Computed values

r2SCAN+D3(BJ) predicts that ordered PtS0.5Se1.5 (space group Pm) (Pm order with 33% unlike pairs) has a volume of 21 Å3/atom. DFT-PBEsol gives LiZnP (space group F-43m) (-2% biaxial strain in the (001) plane) (remark: without LO-TO splitting) a highest optical phonon frequency at Γ of 401 cm-1. When unstrained LiZnP (F-43m) is measured, the highest zone-centre phonon is 363 cm⁻¹ (Raman scattering). DFT (LDA) predicts that TiNb3Co8 (space group P-4m2) has a total magnetic moment per atom of 0.0 μB per atom. CHGNet 0.3.0 (machine-learned potential) predicts that Ca2VGeO6 (space group P4/mmm) (remark: without LO-TO splitting) has a highest optical phonon frequency at Γ of 668 cm-1. MACE-MPA-0 (machine-learned potential) predicts that BaSrRu2O6 (space group Amm2) (+1% uniaxial strain along [001], other dimensions held) has a strain energy of 0.811 meV/atom and a uniaxial stress (tension positive) of 1.972 GPa. PET-OMat-S (machine-learned potential) gives Fe2Co4InSi (space group R-3m) an isotropic shear modulus μ (Hill approximation) of 67.89 GPa, a Hill-averaged Young's modulus of 181.0 GPa, an elastic stiffness c11 of 302.1 GPa, an elastic stiffness c12 of 122.6 GPa, an elastic stiffness c13 of 126.8 GPa and an elastic stiffness c33 of 269.8 GPa. GFN1-xTB (tight binding) predicts that an atomically thin sheet of ZrSe2 has a min. optical phonon freq. at Γ (imag. as negative) of 113.9 cm-1. PET-OMat-S (machine-learned potential) predicts that W3Ru3P2 (space group Pm) has a formation energy of -0.1 eV per atom. r2SCAN+D3(BJ) gives GaAl2SbAs2 (space group I-4m2) (at 2 GPa) an electron band mass of 0.36 m₀. DFT-PBEsol predicts that ordered Sc0.5In0.5N (space group P4/mmm) has an incompressibility of 194 GPa. DFT (LDA) gives Al2GaAs3 (space group I-4m2) (+3% biaxial strain in the (110) plane, other dimensions held) a mean nearest-neighbour (NN) spacing of 2.488 Å, a smallest first-neighbour distance of aluminum of 2.486 Å and a maximum distance from Al to its first-shell neighbors of 2.490 Å. DFT-r2SCAN predicts that a sheet of NbWReS6 (+3.6% biaxial strain in its plane) (remark: doubtful) has an electron band mass of 1.09 m₀. LDA+U gives La2CoFeO6 (space group P4/mmm) a total magnetic moment per atom of 0.6 μB per atom. GW (G0W0 from PBE) predicts that ordered AlP0.5As0.5 (space group Pmn2_1) has a calculated Eg (direct) of 2.038 eV. DFT-PBEsol predicts that HfSi5C3Ge3 (space group P3m1) has a volume of 15 Å3/atom. DFT-PBEsol gives MnP-type FeAs (space group Pnma) (-0.8% biaxial strain in the (001) plane) an a-axis length of 5.340 Å, a unit cell dimension b of 3.193 Å, a cell parameter along the c axis of 6.000 Å, a ρ of 8.490 g cm⁻³, a mean nearest-neighbour (NN) spacing of 2.298 Å and a smallest first-neighbour distance of arsenic of 2.298 Å. In the lab, FeAs (orthorhombic MnP-type, Pnma) shows a = 5.439, b = 3.373, c = 6.026 Å (300 K, powder XRD, on the paper's own axes). In the lab, unstrained FeAs (Pnma) shows a density of 7.83 g/cm³ (298 K). DFT-PBEsol gives MgCo6Ga6 (space group P6/mmm) a density of electronic states g(E) within roughly 0.4 eV on either side of the Fermi level of 0.977 states/eV per atom, a DOS spin polarization near EF of -51.47 % and a largest local magnetic moment (spin contribution) of 0.606 μB. GFN1-xTB (tight binding) gives BN (space group P6_3/mmc) (started as NiAs type) a volume of 6 Å3/atom. Experiment gives BN (F-43m) a volume of 5.91 Å³/atom (diffraction). DFT-PBEsol predicts that beta-MoNi4 has a formation energy of -0.1 eV per atom. DFT (LDA) predicts that BaCaHfTiO6 (space group I-4) (-4.5% biaxial strain in the (001) plane) has an average in-plane stress (tensile positive) of -16.25 GPa. PBE+U gives MnHg4O5 (space group P3m1) a largest local magnetic moment (spin contribution) of 4.580 μB. DFT-r2SCAN predicts that LaRhGa3 (space group I4mm) has a volume of 20 Å3/atom. Tersoff (force field) gives 2H-SiC (+1% biaxial strain in the (0001) plane) a strain energy of 3.751 meV/atom and an average in-plane stress (tensile positive) of 5.845 GPa. DFT-PBE predicts that Cr3Pd5Pb2 (space group R-3m) has a formation energy of 0.0 eV per atom. DFT-PBEsol gives NbPtSiP (space group P4/nmm) a density of electronic states g(E) within roughly 0.2 eV on either side of the Fermi level of 0.391 states/eV per atom. DFT-PBE gives PtIrGeSi (space group Pm) a density of electronic states g(E) within roughly 0.2 eV on either side of the Fermi level of 0.159 states/eV per atom. DFT-r2SCAN predicts that Y2GeSiO7 (space group Cm) (-1.5% uniaxial strain along [001]) has a volume of 14 Å3/atom. DFT-r2SCAN gives Ge2SiC (space group P3m1) a density of electronic states g(E) within roughly 0.2 eV on either side of the Fermi level of 0.247 states/eV per atom. DFT (LDA) predicts that TaVSe5 (space group I4mm) (at 3 GPa) has a volume of 33 Å3/atom. DFT-PBE predicts that HgZnS2 (space group R3m) (+3% biaxial strain in the (0001) plane) has a calculated band gap of 0.3 eV. PBE+D3(BJ) gives HfVPtSe6 (space group P3m1) an a-axis length of 3.644 Å, a cell parameter along the c axis of 16.73 Å, a ρ of 7.754 g cm⁻³, a mean nearest-neighbour (NN) spacing of 2.564 Å, a smallest first-neighbour distance of vanadium of 2.530 Å and a maximum distance from V to its first-shell neighbors of 2.549 Å. GFN1-xTB (tight binding) predicts that ordered Hf0.25Ti0.75O2 (space group P2) (+2% biaxial strain in the (001) plane) has a harmonic average of the effective mass of holes over crystal directions of 1.183 m₀, a strain energy of 4.492 meV/atom and an average in-plane stress (tensile positive) of 3.571 GPa.